DFT results

Compound; Symmetry; System; Theory; Result; observed
LiCdPO4; Pna21; -; DFT (r2SCAN); "theoretical density 4.39 g/cm³; energy relative to competing phases -1 meV per atom; atomisation energy per atom 4.74 eV/atom"; -
Cu2MgIn2S5; Cm; -; DFT (r2SCAN); total magnetic moment per atom 0.00 μB per atom; -
Mo2C; P-31m; -; DFT (PBEsol); "e-ph-limited resistivity at 300 K, minimised over current direction 40.07 uOhm cm; maximum-to-minimum directional resistivity ratio 1.08; Ziman resistivity ρe-ph at T = 77 K 5.27 uOhm cm; temperature coefficient of the phonon-limited resistivity at 300 K 0.395 % per K; Drude relaxation time at 300 K 5.5 fs; plasma frequency (PBEsol) 4.64 eV"; -
Al2SeS2; I4_1md; (110)-oriented surface; r²SCAN+rVV10; surface energy σ 0.66 J/m^2; -
AgMgInSe3; Cm; (001)-oriented surface; r²SCAN+rVV10; surface energy σ 0.55 J/m^2; -
melilite-type Ba2ZnGe2O7; -; -; hybrid DFT (HSE06); theoretical bandgap 5.06 eV; -
Cu2ZnSiSe2S2; Pc; -; DFT (r2SCAN); formation energy -0.59 eV/atom; -
AgBiW2O8; C2/m; -; r²SCAN with independent particles and HSE06's gap, at long wavelengths; "zero-frequency birefringence at the independent-particle level 0.107; zero-frequency IPA refractive index n(0) 2.22"; -
ZnBe3Te4; I-42m; temperature: 600, bands: hse06, carriers: electrons, doping: 19; phonons at Γ and the response to a field (r²SCAN+rVV10); "static dielectric constant εs (AMSET input) 8.8; effective POP energy 40 meV"; -
CaGeF6; R-3; -; DFT (r2SCAN); "shear modulus μ 18 GPa; elastic modulus 36 GPa"; -
CaSiO3; Imma; -; DFT (r2SCAN); average volume per atom 9.1 Å^3/atom; CaSiO3 (P-1): volume 13.23 Å³/atom (diffraction)
NdAlTeO6; P-31c; -; DFT (r2SCAN); "lattice thermal conductivity along the a axis at 300 K from the Boltzmann transport equation with r2SCAN 8.28 W m⁻¹ K⁻¹; κL along b at 300 K (r2SCAN, phonon BTE) 8.28 W m⁻¹ K⁻¹; lattice thermal conductivity κL in the c direction at 300 K from the phonon BTE with the r2SCAN functional 7.06 W m⁻¹ K⁻¹; cutoff MFP giving half of the total lattice thermal conductivity at 300 K by the BTE with the r2SCAN meta-GGA 26.4 nm; Tr(κL)/3 of the isotopically pure material at 300 K (BTE, r2SCAN functional) 8.01 W m⁻¹ K⁻¹; 4-phonon to total scattering rate ratio for heat-carrying modes (phonon BTE, r2SCAN, 300 K) 3.6 %"; -